First-principles data

When Cs2NaScF6 (space group Fm-3m) is calculated with DFT-LDA, the ΔHf is -3.55 eV atom⁻¹.
We ran DFT-LDA on Ba2Sr2MoRuO8 (space group Amm2) and found that its ΔHf is -2.73 eV atom⁻¹.
When a sheet of BiSb3Se3Te3 (space group Pm) (1 layer) is calculated with PET-OMat-S+D3(BJ) (machine-learned potential), the ΔHf is -0.14 eV atom⁻¹.
We ran optB88-vdW on ordered In0.625Al0.375As0.25Sb0.75 (space group Pm) (remark: doubtful: it includes the strain energy of another functional's geometry) and found that its ΔHf is -0.16 eV atom⁻¹.
We ran DFT (PBEsol) on ordered K2Hf0.5Zr0.5F6 (space group C2) and found that its ΔHf is -3.43 eV atom⁻¹.
We ran DFT (PBE) on fluorite-type Al2Cu (space group Fm-3m) and found that its ΔHf is -0.18 eV atom⁻¹. Experiment gives Al2Cu (I4/mcm) a formation enthalpy of -9.75 kcal/mol (298 K).
We ran SevenNet-l3i5 (machine-learned potential) on LiNbO3-type zinc metastannate (space group R3c) and found that its ΔHf is -1.52 eV atom⁻¹.
We ran DFT (PBEsol) on ordered Hf0.5Zr0.5N (space group P-6m2) (remark: doubtful: it includes the strain energy of another functional's geometry) and found that its ΔHf is -1.92 eV atom⁻¹.
When AsP3 (space group Cm) is calculated with DFT-LDA (remark: doubtful: it includes the strain energy of another functional's geometry), the ΔHf is 0.04 eV atom⁻¹.
When MoAlB MAB phase is calculated with PET-OMAD-S (machine-learned potential), the ΔHf is -0.48 eV atom⁻¹. In the lab, it shows a formation enthalpy of -132 kJ/mol, or -0.456 eV/atom (layered orthorhombic MoAlB, ceramic, 298 K, thermal analysis and calorimetry with literature data for MoB and Al).
We ran PET-MAD-S 1.6 (machine-learned potential) on NaAgSc2Se4 (space group P4/mmm) and found that its ΔHf is -1.41 eV atom⁻¹.
We ran MS2 on V6BiSb3 (space group R3m) (remark: doubtful: it includes the strain energy of another functional's geometry) and found that its ΔHf is -0.17 eV atom⁻¹.
When ordered BiSbSe0.5Te2.5 (space group Cm) is calculated with PET-OMAD-S (machine-learned potential), the ΔHf is -0.20 eV atom⁻¹.
We ran r²SCAN+rVV10 on BiSbTe3 (space group P2_1/m) (remark: doubtful: it includes the strain energy of another functional's geometry) and found that its ΔHf is -0.19 eV atom⁻¹.
When a sheet of SnGeBi2Sb2Se8 is calculated with PBE+D3(BJ) (remark: doubtful: it includes the strain energy of another functional's geometry), the ΔHf is -0.27 eV atom⁻¹.
When InGaAlAs3 (space group P63mc) is calculated with DFT-LDA (remark: doubtful: it includes the strain energy of another functional's geometry), the ΔHf is -0.30 eV atom⁻¹.
When HfZr2N3 (space group Immm) is calculated with r2SCAN meta-GGA (remark: doubtful: it includes the strain energy of another functional's geometry), the ΔHf is -1.93 eV atom⁻¹.
When Cs2SiCl5F (space group I4mm) is calculated with DFT-LDA, the ΔHf is -2.09 eV atom⁻¹.
When In2SnSiO7 (space group Cm) is calculated with DFT (PBEsol), the ΔHf is -1.95 eV atom⁻¹.
We ran rSCAN on Hf2ZrW3N6 (space group P3) (remark: doubtful: it includes the strain energy of another functional's geometry) and found that its ΔHf is -1.20 eV atom⁻¹.
When ordered Cd0.4Zn0.6S0.6Se0.4 (space group R3m) is calculated with PET-OMat-S (machine-learned potential), the ΔHf is -0.68 eV atom⁻¹.
When AlIn2Ga3Sb6 (space group P31m) is calculated with DFT (PBEsol), the ΔHf is -0.08 eV atom⁻¹.
When MoP (space group P-6m2) is calculated with r2SCAN meta-GGA, the ΔHf is -0.71 eV atom⁻¹.
We ran DFT (PBE) on CsCdBr3 (cesium cadmium bromide) (space group P6_3/mmc) and found that its ΔHf is -1.42 eV atom⁻¹. In the lab, CsCdBr3 (P63/mmc) shows a formation enthalpy of -743 kJ/mol (powder, 298.1 K, solution calorimetry).